DFT results

Cr2TaNbC4 [R3m], R3m order with 30% unlike pairs
functional: DFT (r2SCAN)
atomic volume: 10.2 Å³ per atom

C$_{14}$H$_{16}$Cl$_2$N$_2$O$_6$ [#2], (100) biaxial strain, ε = +1.2%
functional: r²SCAN+D3(BJ)
atomic volume: 9.5 Å³ per atom
observed: unstrained C14H16Cl2N2O6 (P-1): volume 9.91 Å³/atom (180 K, diffraction)

Rh$_5$Ge [#12]
functional: PET-MAD-S 1.6 (machine-learned potential)
atomic volume: 13.8 Å³ per atom

Ba2Ag6In [P-3m1]
functional: DFT (PBEsol)
atomic volume: 23.8 Å³ per atom

MgAgAlSe3 [Cm], -1% uniaxial strain along [010]
functional: DFT (r2SCAN)
atomic volume: 25.1 Å³ per atom

Fe$_5$PtZnNi$_3$ [#99]
functional: N12
atomic volume: 11.6 Å³ per atom

AuAg4In [Cmmm]
functional: r²SCAN+rVV10
atomic volume: 17.7 Å³ per atom

Zr2Co2Li [Immm]
functional: PET-OMat-S (machine-learned potential)
atomic volume: 15.7 Å³ per atom

C$_4$H$_{10}$Cl$_2$N$_6$O$_4$Zn [#14], 2 GPa
functional: MACE-MPA-0 (machine-learned potential)
atomic volume: 10.3 Å³ per atom
observed: C4H10Cl2N6O4Zn (P21/c) at ambient pressure: volume 10.23 Å³/atom (diffraction)

Bi3Se3O [P63/m]
functional: DFT (PBEsol)
atomic volume: 27.7 Å³ per atom

C [#227]
functional: LAK
atomic volume: 5.7 Å³ per atom
observed: volume 5.67 Å³/atom (323 K, diffraction)

Cu$_9$InSn$_2$ [#187]
functional: DFT (PBEsol)
atomic volume: 14.8 Å³ per atom